According to PET-OMat-S (machine-learned potential), ZrTa7 (P4/mmm) has a volume of 18.7 Å³/atom. According to DFT-r2SCAN, ordered Sr₀.₈Ba₀.₂O (I4/mmm) has a volume of 18.1 Å³/atom. At the DFT-r2SCAN level, Sn2Ge3C5Si2 (P1) shows a volume of 14.6 Å³/atom. At the PET-OMAD-S (machine-learned potential) level, Pd₇Zn (Fm-3m) shows a volume of 14.4 Å³/atom. At the PET-OMAD-S (machine-learned potential) level, beta-Ga₂Se₃ shows a volume of 24.5 Å³/atom. When it is measured, the volume is 24.56 Å³/atom (diffraction). At the DFT-PBEsol level, MoMnIrSi (Imm2) shows a volume of 13.1 Å³/atom. According to PET-OMat-S (machine-learned potential), Y2PtAu (P4/mmm) has a volume of 22.4 Å³/atom. At the DFT-r2SCAN level, ordered Cd₀.₂₅Zn₀.₇₅Se₀.₅Te₀.₅ (Pm) ((010) plane strained biaxially by -1.2%) shows a volume of 26.7 Å³/atom. According to DFT-HSE06, CuSnAs₂ (I-42d) has a volume of 24.0 Å³/atom. At the DFT-HSE06 level, Cu₄SnPbTe₆ (Cm) shows a volume of 29.4 Å³/atom. According to GAM, AuAg₄Sn (C2/m) has a volume of 19.8 Å³/atom. According to MEAM (force field), Mn₂Fe₃ (C2/m) has a volume of 12.0 Å³/atom.